{"compound": "CoRu3", "space_group": "P-6m2", "method": "DFT-r2SCAN", "volume per atom [Å^3/atom]": 12.9}
{"compound": "CsMnIrH6", "space_group": "P6_322", "method": "DFT-r2SCAN", "volume per atom [Å^3/atom]": 14.3}
{"compound": "Li11MgFe12Se12S12", "space_group": "C2", "method": "r2SCAN+rVV10", "crystal density [g/cm³]": 3.45, "signed distance to the hull of all other phases (positive above) [meV per atom]": 30, "E_coh per atom [eV per atom]": 3.92}
{"compound": "Zr2CrAg", "space_group": "P4mm", "method": "DFT-r2SCAN", "remark": "the magnetic order is undecided", "total magnetic moment per atom [μB/atom]": 0.10}
{"compound": "Nb5N2", "space_group": "R-3m", "method": "DFT-r2SCAN", "formation energy from the elements [eV per atom]": -0.71}
{"compound": "tetragonal scheelite BiVO4", "space_group": "I4_1/a", "method": "r2SCAN+U+rVV10", "calculated energy gap [eV]": 2.40}
{"compound": "CdGa2ZrO6", "space_group": "C2/c", "method": "DFT-r2SCAN", "crystal density [g/cm³]": 6.34, "E_coh per atom [eV per atom]": 5.31}
{"compound": "Ni2Sb2Se5", "space_group": "P6_3/mmc", "method": "r2SCAN+rVV10", "maximum local magnetic moment [μB]": 1.22, "μ0M [T]": 0.00, "E(lowest non-FM order) − E(FM) [meV per magnetic atom]": -166}
{"compound": "Ti2Co3CuGa2", "space_group": "P4/nmm", "method": "DFT-PBEsol", "modulus of elasticity in shear [GPa]": 81, "Young's modulus [GPa]": 212}
{"compound": "CaSiN2", "space_group": "Cmce", "measured": "CaSiN2 (Pbca): volume = 12.11 Å³/atom (150 K, diffraction)", "method": "DFT-r2SCAN", "volume per atom [Å^3/atom]": 12.6}
{"compound": "Cr2ZrSe5", "space_group": "Cmc2_1", "method": "r2SCAN+rVV10", "maximum local magnetic moment [μB]": 2.97, "μ0M [T]": 0.39, "E(lowest non-FM order) − E(FM) [meV per magnetic atom]": 1.4}
{"compound": "ScMgNi5", "space_group": "P1", "method": "DFT-r2SCAN", "volume per atom [Å^3/atom]": 12.7}
{"compound": "Na2MnN2", "space_group": "Ibam", "method": "DFT-PBEsol", "total magnetic moment per atom [μB/atom]": 0.00}
{"compound": "NiGe4", "space_group": "R-3m", "method": "DFT-r2SCAN", "formation energy from the elements [eV per atom]": -0.01}
{"compound": "fcc Pt", "measured": "density = 21.47 g/cm³ (fcc, 298 K), cohesive energy = 5.85 eV per atom (298 K)", "method": "DFT-r2SCAN", "crystal density [g/cm³]": 21.18, "signed distance to the hull of all other phases (positive above) [meV per atom]": 2, "E_coh per atom [eV per atom]": 5.68}
{"compound": "ZrV2O5", "space_group": "C2/c", "method": "r2SCAN+U", "maximum local magnetic moment [μB]": 1.46, "μ0M [T]": 0.00, "E(lowest non-FM order) − E(FM) [meV per magnetic atom]": -22}
{"compound": "Ga2B", "space_group": "C2/m", "method": "DFT-r2SCAN", "crystal density [g/cm³]": 5.24, "signed distance to the hull of all other phases (positive above) [meV per atom]": 113, "E_coh per atom [eV per atom]": 3.84, "density of states at the Fermi level [per eV per atom]": 0.21}
{"compound": "K5Ag6TbCu2F32", "space_group": "C2", "method": "GW (G0W0 from r2SCAN)", "remark": "4f levels left out", "calculated energy gap [eV]": 5.58}
{"compound": "Cu2ZnAs2", "space_group": "P1", "method": "r2SCAN+rVV10", "formation energy from the elements [eV per atom]": -0.06}
{"compound": "AuAlWO6", "space_group": "Pbcm", "method": "DFT-r2SCAN", "crystal density [g/cm³]": 7.28, "signed distance to the hull of all other phases (positive above) [meV per atom]": 63, "E_coh per atom [eV per atom]": 5.48}
{"compound": "Sc2Te2S", "space_group": "Fddd", "method": "r2SCAN+rVV10", "crystal density [g/cm³]": 4.74, "signed distance to the hull of all other phases (positive above) [meV per atom]": 21, "E_coh per atom [eV per atom]": 4.98}
{"compound": "Li5NbO4", "space_group": "P-1", "method": "DFT-r2SCAN", "formation energy from the elements [eV per atom]": -2.17}
{"compound": "Ni3Pd2", "space_group": "R-3m", "method": "DFT-r2SCAN", "crystal density [g/cm³]": 10.23, "E_coh per atom [eV per atom]": 4.37, "density of states at the Fermi level [per eV per atom]": 0.703}
{"compound": "Ra2Ba3Pb2Te4", "space_group": "R-3m", "method": "optB86b-vdW", "volume per atom [Å^3/atom]": 42.4}
{"compound": "Zr2ON2", "space_group": "Immm", "method": "DFT-r2SCAN", "formation energy from the elements [eV per atom]": -2.29}
{"compound": "MgPtTe", "space_group": "F-43m", "method": "r2SCAN+rVV10", "crystal density [g/cm³]": 9.08, "signed distance to the hull of all other phases (positive above) [meV per atom]": 77, "E_coh per atom [eV per atom]": 4.19, "density of states at the Fermi level [per eV per atom]": 0.13}
{"compound": "Y7B3", "space_group": "P3", "method": "DFT-r2SCAN", "formation energy from the elements [eV per atom]": -0.24}
{"compound": "AlBSF4", "space_group": "Fmm2", "method": "r2SCAN+rVV10", "calculated energy gap [eV]": 3.39}
{"compound": "RuPoBr6", "space_group": "Cm", "system": "no spin", "method": "r2SCAN+rVV10", "volume per atom [Å^3/atom]": 31.3}
{"compound": "CuRuO3", "space_group": "P2/m", "method": "DFT-r2SCAN", "volume per atom [Å^3/atom]": 10.7}
{"compound": "SrBiMnFeO6", "space_group": "R3", "method": "HSE06 fit to orders, Monte Carlo", "Curie temperature from HSE06 energy mapping [K]": 141}
{"compound": "Na2SnRuO6", "space_group": "P2_1/c", "method": "DFT-r2SCAN", "formation energy from the elements [eV per atom]": -1.47}